DFT results

With DFT (PBEsol), we obtain for BaFeRhP2 in I-4m2 an elastic constant C33 of 126.8 GPa, an elastic constant C44 of 46.12 GPa, a Poisson's ratio (Hill average) of 0.252, a longitudinal speed of sound in a polycrystal of 5.238 km/s, a transverse speed of sound in a polycrystal of 3.018 km/s and an elastic Debye temperature of 378.6 K. Calculations on monoclinic ordered InP0.5Sb0.5 in Cm, No. 8 with SevenNet-l3i5 (machine-learned potential) yield a transverse speed of sound in a polycrystal of 2.017 km/s and an elastic Debye temperature of 212.9 K. With LAK, we obtain for Hf2MoPt in Fm-3m a formation energy of -0.7 eV per atom. With HSE06 hybrid DFT, we obtain for hexagonal Nb4B2SnSe in P-6m2, No. 187 (fixed Nb4B2SnS cell) a lowest optical phonon at the zone centre (negative if imaginary) of 100.5 cm⁻¹. With Stillinger-Weber (force field), we obtain for rhombohedral ordered Hg0.75Zn0.25S0.75Te0.25 in R3m, No. 160 (remark: without LO-TO splitting) a highest zone-center phonon frequency of 398 cm⁻¹. Calculations on rhombohedral Y-Cu-Zn compound YCuZn4 in R3m, No. 160 with SG4 yield a formation energy of -0.2 eV per atom. Calculations on In2S3 in Imm2 (-1% uniaxial strain along [100]) with r2SCAN meta-GGA yield a longest distance from S to its first shell of neighbours of 2.512 Å and a mean transverse strain of 0.260 %. With HSE06 hybrid DFT, we obtain for hexagonal WSi2C3 in P6_3mc, No. 186 a formation energy of 0.1 eV per atom. Calculations on cubic gallium vanadate in F-43m, No. 216 (fixed AlVO4 cell) with r2SCAN meta-GGA (remark: without LO-TO splitting) yield a highest zone-center phonon frequency of 1132 cm⁻¹. Calculations on rhombohedral potassium lanthanum iron oxide (KLa2FeO6) in R-3, No. 148 with HSE06 hybrid DFT (remark: without LO-TO splitting) yield a highest zone-center phonon frequency of 652 cm⁻¹. Calculations on Ba2Ir2Zn in Immm with r2SCAN meta-GGA yield a density of 9.621 g/cm³, a mean distance to the nearest neighbour of 2.854 Å, a lattice constant a of 4.573 Å, a lattice constant b of 5.168 Å, a lattice constant c of 10.58 Å and a mean distance from the Ir site to its 2 nearest neighbours of 2.584 Å. With DFT-LDA, we obtain for black phosphorus in Cmce, No. 64 (-0.75% uniaxial deformation along [100]) (remark: without LO-TO splitting) a highest zone-center phonon frequency of 470 cm⁻¹. Measurements on unstrained P (orthorhombic A17 black phosphorus, Cmce) find a highest zone-centre phonon of 467 cm⁻¹ (Raman). With AM05, we obtain for tetragonal Ba4BiTe2Br in I4/mmm, No. 139 a volume of 42 Å³ per atom. With vdW-DF-cx, we obtain for Ba2IrZnO6 in Fm-3m (remark: not the ground state) a density of states within about 0.2 eV of the Fermi level of 0.433 states/eV per atom, a spin polarisation near the Fermi level of 29.27 % and a largest spin moment on one atom of 1.213 μB. With HSE06+D3(BJ), we obtain for trigonal zirconium tin platinum selenide (ZrSnPt3Se10) in P3m1, No. 156 (P = 1.5 GPa) a theoretical band gap of 0.0 eV. Calculations on orthorhombic Mn-Co compound MnCo in Pmma, No. 51 (P = 4 GPa) with SOGGA yield a lowest optical phonon at the zone centre (negative if imaginary) of 165.9 cm⁻¹.